According to DFT (r2SCAN), the In4Rh2Sc5(0 1 0) surface (Pbam) has a work function Φ of 3.63 eV.
At the r2SCAN+U level, LiNiBO3 (C2/c) shows an E_form of -2.11 eV per atom.
According to hybrid DFT (HSE06), ScBiO4 (P2/c) (remark: with spin-orbit coupling) has a ΔE vs. competing phases of 64 meV atom⁻¹.
At the r2SCAN+U level, delafossite CuFeO2 (R-3m) shows a crystallographic density D_x of 5.48 g/cm^3 and a ΔE vs. competing phases of 7 meV atom⁻¹. As measured, it has a density of 5.41 g/cm³ (delafossite).
According to HSEsol, Be8GeSi8Sb15 (C2) has a calculated energy gap of 0.00 eV.
According to DFT (r2SCAN), the N_i defect in antifluorite Mg2Ge (remark: may include the filling of a band) has an E_bind (single N interstitial) of -0.45 eV.
According to DFT (r2SCAN), Ni3Zr2Si (P6_3/mmc) has a G of 91 GPa and an E-modulus of 233 GPa.
At the hybrid DFT (HSE06) level, B-Ta2O5 shows a calculated min. direct gap of 4.92 eV, a calculated band gap with SOC of 4.70 eV, a crystallographic density D_x of 8.73 g/cm^3 and a ΔE vs. competing phases of 9 meV atom⁻¹. When Ta2O5 (Amm2) is measured, the band gap is 4.0 eV (powder, diffuse reflectance). When Ta2O5 (phase not stated) is measured, the band gap is 4.0 eV and the density is 8.2 g/cm³ (given as specific gravity).
At the DFT (r2SCAN) level, CaHfP2O8 (C2/m) shows a magnetic moment of 0.00 μB per atom.
According to DFT (r2SCAN), the Bi11PbF36(0 0 1) surface (C2) has a surface energy of 0.38 J m⁻².
According to DFT (r2SCAN), the lithium niobate-type MgGeO3(10-14) surface (remark: may be polar) has a surface energy of 1.58 J m⁻².
At the DFT (r2SCAN) level, the InNiHo2(1 0 2) surface (P4/mmm) (no spin) shows a work function Φ of 3.41 eV.
According to r2SCAN+rVV10, with faces that a learned potential relaxed and DFT didn't, Pt8V (I4/mmm) (face: (0 0 1)) has an E_form of a 5 nm particle from MLFF-relaxed slabs not re-relaxed in DFT of -0.006 eV per atom.
According to DFT (r2SCAN), AlCu5Pd4 (P4/mmm) has a G of 37 GPa and an E-modulus of 104 GPa.
At the DFT (r2SCAN) level, Ga2GeS (I-42d) shows a crystallographic density D_x of 4.59 g/cm^3, a ΔE vs. competing phases of 11 meV atom⁻¹ and a cohesive energy per atom of 3.51 eV per atom.
According to r2SCAN+U, V3Ni3Li4Sb2O16 (C2/m) has an incompressibility of 121 GPa.
According to DFT (r2SCAN), GaFe3Ge2 (P6/mmm) has a crystallographic density D_x of 7.29 g/cm^3, a ΔE vs. competing phases of 1 meV atom⁻¹, a cohesive energy per atom of 4.18 eV per atom and an electronic DOS g(E_F) of 0.30 per eV per atom.
According to r2SCAN+rVV10, the (100) surface of AuGa3(NO2)4(NO3)16 (C2) (remark: perhaps lowered by a distortion) has a surface energy of 0.22 J m⁻².
According to the study of a defect (r2SCAN, against HSE06's band edges, with one trapped carrier's self-interaction removed), interstitial As in Bi6MoO12 (R-3) has a formation energy of the defect with the Fermi level at mid-gap, under growth conditions that favour it of 0.41 eV and an interstitial formation energy at mid-gap (elemental reference) of -0.45 eV.
At the r2SCAN+rVV10 level, TaHfN2 (P4/mmm) shows a magnetic moment of 0.00 μB per atom.
At the Slack's formula on r2SCAN+rVV10's elastic constants level, In6Se7 (P2_1/m) shows a lattice thermal conductivity estimated with the Slack equation at room temperature of 1.1 W/(m K).
At the r2SCAN+U level, clinopyroxene MnCaSi2O6 shows a magnetic moment of 0.00 μB per atom.
According to RPBE, the Pd8Ge(4 1 1) surface (I4/mmm) has a surface energy of 1.08 J m⁻².
At the r2SCAN+rVV10 level, Hf2In5 (P4/mbm) shows an incompressibility of 86 GPa.
According to r2SCAN+rVV10, the (100) surface of Sr6ZrO8 (Fm-3m) (remark: from the mean of two faces 0.4 eV apart) has an EA (semi-local DFT) of 0.19 eV and a semilocal ionization energy of 4.46 eV.
According to DFT (r2SCAN), HfLaSbO6 (P312) has a magnetic moment of 0.00 μB per atom.
At the DFT (r2SCAN) level, the NiMo11Si24(0 1 -1) surface (P1) (no spin) shows a surface energy of 1.79 J m⁻².
According to DFT (r2SCAN), Tl2S3 (C2/c) has a magnetic moment of 0.00 μB per atom.
At the DFT (r2SCAN) level, Sc2Te (Pnma) shows an E_form of -0.92 eV per atom.
According to r2SCAN+rVV10, Sc3AsTe2 (C2/m) has an incompressibility of 75 GPa.
At the r2SCAN+U level, Sr4Mg4Co3Sn(PO4)8 (P1) shows a crystallographic density D_x of 3.96 g/cm^3 and a ΔE vs. competing phases of 44 meV atom⁻¹.
According to DFT (r2SCAN), Al7InN8 (Cm) has a magnetic moment of 0.00 μB per atom.